{"formula": "cubic AlAuFeMn", "sg": "F-43m", "xc": "MACE-MPA-0 (machine-learned potential)", "bulk elastic modulus [GPa]": 148}
{"formula": "trigonal Ga4SeS3", "sg": "P3m1", "case": "biaxially strained by +1.6% in the (0001) plane, cell otherwise fixed", "xc": "PBE+D3", "m_h* (harmonic average over directions) [mₑ]": 0.324}
{"formula": "hexagonal gallium phosphide (GaP)", "sg": "P63mc", "case": "with the lattice vectors of GaAs", "xc": "GGA-PBEsol", "calculated band gap E_g [eV]": 0.84, "measured": "GaP (P63mc): band gap 2.19 eV (nanostructure, film, 10 K, photoluminescence excitation)"}
{"formula": "tetragonal ZnAuNiPd", "sg": "P42/mmc", "xc": "GGA-PBE", "remark": "doubtful: the cells may differ in a second way, such as a distortion that only some of them made, so their differences needn't come from the stated change", "average DOS within approximately ±0.4 eV of the Fermi level [states/eV per atom]": 0.756, "energy relative to the ordered F-43m structure [meV per atom]": -17.73}
{"formula": "orthorhombic NbZrHf2O8", "sg": "Pmm2", "case": "ε_biax = -2% in the (001) plane", "xc": "GGA-PBEsol", "longest O–neighbour distance in the first coordination sphere [Å]": 2.631, "ε_zz (z normal to the (001) plane) [%]": 1.055}
{"formula": "orthorhombic Al3CuPtTi", "sg": "Amm2", "case": "under 3 GPa", "xc": "r²SCAN", "lattice parameter a [Å]": 3.878, "unit-cell edge length b [Å]": 3.684, "cell parameter along the c axis [Å]": 11.92, "calculated density [g/cm³]": 7.556, "nearest-neighbor distance averaged over all atoms [Å]": 2.663, "minimum first-shell distance around Al [Å]": 2.639}
{"formula": "VSe2", "case": "sheet, -1% biaxial strain in its plane", "xc": "SevenNet-0 (machine-learned potential)", "remark": "without LO-TO splitting", "ω_max(Γ) [cm-1]": 276}
{"formula": "trigonal Se", "sg": "P3221", "case": "+1% biaxial strain in the (0001) plane", "xc": "r²SCAN+D3(BJ)", "E_strained − E_unstrained [meV per atom]": 0.199, "mean in-plane stress σ_∥ (positive = tensile) [GPa]": 0.190}
{"formula": "trigonal SbBP2", "sg": "P3m1", "xc": "vdW-DF-C09", "mean atomic volume [Å3/atom]": 17.9}
{"formula": "tetragonal Nb2CaBaO6", "sg": "P4mm", "xc": "MACE-MPA-0 (machine-learned potential)", "enthalpy of formation [eV/atom]": -2.87}
{"formula": "tetragonal IrPtCoRu", "sg": "P4mm", "case": "with the lattice vectors of RuCoPtNi", "xc": "WC", "remark": "doubtful", "net magnetization [μ_B/atom]": 0.33}
{"formula": "hexagonal lanthanum dialuminide (LaAl2)", "sg": "P6/mmm", "xc": "LDA", "average DOS within approximately ±0.2 eV of the Fermi level [states/eV per atom]": 0.557, "Fermi velocity averaged over the Fermi surface [10⁵ m/s]": 4.520}
{"formula": "NaMgAs", "sg": "P4/nmm", "xc": "HSE06@PBE", "calculated band gap E_g [eV]": 1.73}
{"formula": "ReMnPt4Ga2", "sg": "R-3m", "case": "at 1.5 GPa", "xc": "GGA-PBEsol", "remark": "doubtful: the cell may not be fully relaxed", "volume strain ε_V [%]": -0.483}
{"formula": "molybdenum ditelluride (MoTe2)", "case": "nanosheet, under an in-plane biaxial strain of +1%", "xc": "GGA-PBE", "remark": "without LO-TO splitting", "ω_max(Γ) [cm-1]": 279}
{"formula": "tetragonal TaGaBa2O6", "sg": "P4/mmm", "case": "biaxially strained by +2.4% in the (100) plane, cell otherwise fixed", "xc": "GGA-PBEsol", "nearest-neighbor distance averaged over all atoms [Å]": 2.154, "minimum first-shell distance around Ga [Å]": 2.004}